First-principles data

According to DFT-PBEsol, Ba3Hf2O7 (I4/mmm) (-0.75% biaxial strain in the (100) plane) (remark: without LO-TO splitting) has a highest phonon wavenumber at q = 0 (without LO–TO splitting) of 691 cm-1.
According to PET-OMat-S (machine-learned potential), monoclinic Ta<sub>4</sub>Ge<sub>3</sub>Sn (Pm, #6) (remark: without LO-TO splitting) has a highest phonon wavenumber at q = 0 (without LO–TO splitting) of 214 cm-1.
At the hybrid DFT (HSE06) level, CsCl-type calcium telluride (remark: without LO-TO splitting) shows a highest phonon wavenumber at q = 0 (without LO–TO splitting) of 82 cm-1.
According to PET-MAD-S 1.6+D3(BJ) (machine-learned potential), monoclinic C<sub>2</sub>Br<sub>4</sub>S<sub>2</sub> (P2<sub>1</sub>/c, #14) (remark: doubtful: it relaxed to a cell whose proportions differ from the given one's by over 8%; without LO-TO splitting) has a highest phonon wavenumber at q = 0 (without LO–TO splitting) of 808 cm-1.
At the DFT-PBEsol level, rhombohedral BTO (+1.6% equibiaxial strain in (0001)) (remark: without LO-TO splitting) shows a highest phonon wavenumber at q = 0 (without LO–TO splitting) of 510 cm-1. In experiments on unstrained BaTiO3 (R3m), the highest zone-centre phonon is 522 cm⁻¹ (single crystal, Raman scattering).
At the DFT (r2SCAN) level, Mn2GaB6 (R-3m) (on the lattice of Al2GaB6) (remark: without LO-TO splitting) shows a highest phonon wavenumber at q = 0 (without LO–TO splitting) of 873 cm-1.
According to DFT-PBEsol, Co2Al2SnSi (Imma) (remark: without LO-TO splitting) has a highest phonon wavenumber at q = 0 (without LO–TO splitting) of 403 cm-1.
According to DFT (r2SCAN), cubic Pd<sub>3</sub>In (Pm-3m, #221) (+1.5% equibiaxial strain in (111)) (remark: without LO-TO splitting) has a highest phonon wavenumber at q = 0 (without LO–TO splitting) of 190 cm-1.